HSE06 run on rutile FeF2 [P42/mnm] finished: calculated band gap = 3.59 eV
evGW0 run on BaHgS2 [Pmc21], structure relaxed with r2SCAN+rVV10 finished: calculated least direct gap = 2.43 eV
BLYP run on Ba2YTaO6 [Fm-3m] finished: volume = 15.9 Å³ per atom
PBE run on thortveitite-type Mn2P2O7 [C2/m] finished: spin moment of Mn = 4.15 μB
vdW-DF3-opt2 run on HoMnO3 [P63cm] (remark: in its own antiferromagnetic order; 4f moments left out) finished: magnetic moment = 0.00 μB per atom
DD-RSH-CAM with spin-orbit coupling run on B1 BaSe, structure relaxed with r2SCAN+rVV10 finished: calculated least direct gap = 3.50 eV; vs measured: smallest direct gap 3.66 eV (NaCl type, single crystal, 2 K, direct gap at X point)
vdW-DF2 run on Li2In2SiS6 [Cc] finished: volume = 23.9 Å³ per atom; vs measured: volume 21.87 Å³/atom (296 K, diffraction)
HSE06+D3 run on scheelite SrWO4 finished: electronic permittivity = 3.26
PBE0 run on rock-salt RbBr finished: formation energy = -1.91 eV per atom; vs measured: formation enthalpy -394.6 kJ/mol (cubic, 298 K)
r²SCAN run on CdSb [Pbca] finished: formation energy = -0.11 eV per atom; vs measured: formation enthalpy -15.1 kJ/mol (298 K)
LDA run on L12 LaPd3 [Pm-3m] finished: formation energy = -0.80 eV per atom
HSE06+D3 run on rock-salt LaTe finished: isotropic shear modulus = 25.6 GPa, isotropic Young's modulus = 68.3 GPa, isotropic Poisson's ratio = 0.335, elastic constant C11 = 187 GPa, elastic constant C12 = 10.1 GPa, elastic constant C13 = 10.1 GPa
LDA run on La2O2(SO4) [C2/c] finished: formation energy = -3.07 eV per atom
PBE run on Gd5Si3 [P63/mcm] finished: magnetic moment = 4.68 μB per atom
optB88-vdW run on hcp Co [P63/mmc] finished: lattice constant a = 2.488 Å, lattice constant c = 4.018 Å; vs measured: a = 2.51, c = 4.1 Å (α, hcp)
optB88-vdW run on Magnéli phase W18O49 finished: spin moment of W = 0.00 μB
PET-MAD, harmonic, on a structure that the potential relaxed and DFT didn't run on palmierite-type Ba3V2O8 (remark: without LO-TO splitting) finished: highest zone-center phonon = 848 cm⁻¹
vdW-DF3-opt2 run on BaMn2P2 [I4/mmm] finished: volume = 18.1 Å³ per atom; vs measured: volume 21.29 Å³/atom (diffraction)
PBE0 run on EuB6 [Pm-3m] finished: formation energy = -0.49 eV per atom
revPBE run on HgCr2S4 [Fd-3m] finished: spin moment of Cr = 2.76 μB; vs measured: ordered moment 2.71 μB (for Cr, 4.2 K)
r²SCAN run on CsCdInTe3 [C2/c] finished: formation energy = -0.82 eV per atom
r2SCAN with spin-orbit coupling run on Pd(IO3)2 [Pbca], structure relaxed with r2SCAN+rVV10 finished: calculated band gap = 1.34 eV
PBE+U, Reuss's bound, as under hydrostatic pressure run on α-BiFeO3 finished: bulk modulus = 94 GPa; vs measured: bulk modulus 100 GPa (powder, synchrotron XRD in a diamond anvil cell at room temperature)
HSE06 run on BaIrO3 [Pm-3m] finished: formation energy = -1.51 eV per atom